{"formula": "orthorhombic diruthenium phosphide (Ru2P)", "sg": "Pnma, #62", "case": "(010) surface, slab thickness = 5.8 Å", "xc": "DFT-PBE", "density of states within about 0.2 eV of the Fermi level [states/eV per atom]": 1.129}
{"formula": "trigonal Pt3 Se5 Te1", "sg": "P3m1, #156", "case": "Ga substituting for Pt (site 2 of 3), on 1 of 12 sublattice sites", "xc": "r2SCAN+D3(BJ)", "substitution energy [eV]": -0.5}
{"formula": "trigonal Ir1 Ru2 (0001)", "sg": "P-3m1, #164", "case": "slab thickness = 13.2 Å", "xc": "optB88-vdW", "work function [eV]": 5.4}
{"formula": "scandium antimonide (ScSb)", "case": "thin film exposing the (001) face, slab thickness of about 12 Å", "xc": "DFT-PBE", "lattice constant a [Å]": 4.156, "mean distance to the nearest neighbour [Å]": 2.904, "height between the outermost atoms [Å]": 9.150}
{"formula": "tetragonal thorium oxysulfide (ThOS)", "sg": "P4/nmm, #129", "case": "(100) surface, slab thickness = 9.8 Å", "xc": "DFT-HSE06", "computed smallest direct gap [eV]": 2.919, "experiment": "bulk ThOS (P4/nmm): band gap = 2.22 eV (single crystal, single-crystal optical absorption)"}
{"formula": "rhombohedral iron palladium (FePd)", "sg": "R-3m, #166", "xc": "PET-OMat-S (machine-learned potential)", "elastic constant C44 [GPa]": 60.33}
{"formula": "2H-germanium carbide", "case": "neutral H interstitial, 48-atom supercell, Ge-rich conditions", "xc": "PET-OMat-S (machine-learned potential)", "formation energy [eV]": 1.8}
{"formula": "Sc2Ge2Te5", "sg": "P-3m1", "case": "neutral Ge interstitial, 36-atom cell, from the pure elements", "xc": "PET-OMAD-S (machine-learned potential)", "remark": "doubtful: it includes the strain energy of another functional's geometry", "formation energy [eV]": 0.4}
{"formula": "trigonal Hf6 S6 Se1 Te5", "sg": "P31m, #157", "xc": "PBE+D3(BJ)", "density [g/cm³]": 7.439, "mean distance to the nearest neighbour [Å]": 2.657, "lattice constant a [Å]": 6.404, "lattice constant c [Å]": 12.45, "mean distance from Se to its 3 nearest neighbours [Å]": 2.637, "mean distance from Te to its 3 nearest neighbours [Å]": 2.850}
{"formula": "α-arsenic", "case": "substitutional Te, on 1 of 32 sublattice sites", "xc": "DFT-PBEsol", "substitution energy [eV]": 0.6}
{"formula": "Ag5In3", "sg": "P-3m1", "xc": "DFT-PBE", "volume [Å³/atom]": 21}
{"formula": "tetragonal Ge2 Hf1 O8 Zr1", "sg": "I-4m2, #119", "case": "Sb substituting for Ge (site 1 of 2), on 1 of 6 sublattice sites", "xc": "DFT-PBEsol", "lattice constant a [Å]": 6.699, "lattice constant c [Å]": 6.374, "mean distance from the doped site to its 4 nearest neighbours [Å]": 1.942, "change in volume per atom [%]": 2.608}
{"formula": "hexagonal tungsten mononitride (WN)", "sg": "P63/mmc, #194", "xc": "DFT-PBE", "density of states within about 0.4 eV of the Fermi level [states/eV per atom]": 0.407}
{"formula": "ScYO3", "sg": "C2/m", "xc": "MACE-MPA-0+D3(BJ) (machine-learned potential)", "formation energy [eV/atom]": -3.7}
{"formula": "phenacite-type germanium nitride (0001)", "case": "slab thickness = 4.7 Å", "xc": "HSE06@PBE", "computed smallest direct gap [eV]": 1.374}
{"formula": "orthorhombic B8 Lu1 Y1", "sg": "Pmc21, #26", "xc": "MACE-MPA-0 (machine-learned potential)", "formation energy [eV/atom]": -0.6}
{"formula": "tetragonal Cd1 Li2 P2 Zn1", "sg": "P-4m2, #115", "xc": "rSCAN", "formation energy [eV/atom]": -0.6}
{"formula": "LiP5", "sg": "Pna21", "case": "(100) surface, 15.8 Å film", "xc": "DFT-HSE06", "remark": "doubtful: the cells may differ in a second way, such as a distortion that only some of them made, so their differences needn't come from the stated change", "computed smallest direct gap [eV]": 1.535}
{"formula": "CrB-type strontium monosilicide", "xc": "DFT-PBEsol", "remark": "doubtful", "mean Fermi velocity [10⁵ m/s]": 3.581}
{"formula": "tetragonal Cr2 O6 V1 (001)", "sg": "P42/mnm, #136", "case": "slab thickness = 8.6 Å", "xc": "DFT-PBEsol", "surface energy [J/m2]": 1.5}
{"formula": "monoclinic gallium(III) selenide (010)", "case": "slab thickness = 18.0 Å", "xc": "HSE06@PBE", "computed smallest direct gap [eV]": 2.015, "experiment": "bulk Ga2Se3 (β, Cc): band gap = 1.98 eV (300 K, electrical)"}
{"formula": "marcasite-type osmium diphosphide (010)", "case": "slab thickness = 8.8 Å", "xc": "DFT (LDA)", "remark": "doubtful: it includes the strain energy of another functional's geometry", "surface energy [J/m2]": 2.3}
{"formula": "tetragonal Hf1 O8 Si2 Sn1", "sg": "I-4m2, #119", "case": "neutral Si-site vacancy (site 2 of 2), 36-atom host supercell", "xc": "RPBE", "computed widest gap near the Fermi level [eV]": 1.559, "computed gap between filled and empty levels [eV]": 0.000}
{"formula": "trigonal C1 Hf1 N2 Zr2 (10-10)", "sg": "P-3m1, #164", "case": "slab thickness = 11.2 Å", "xc": "DFT-r2SCAN", "work function [eV]": 3.5}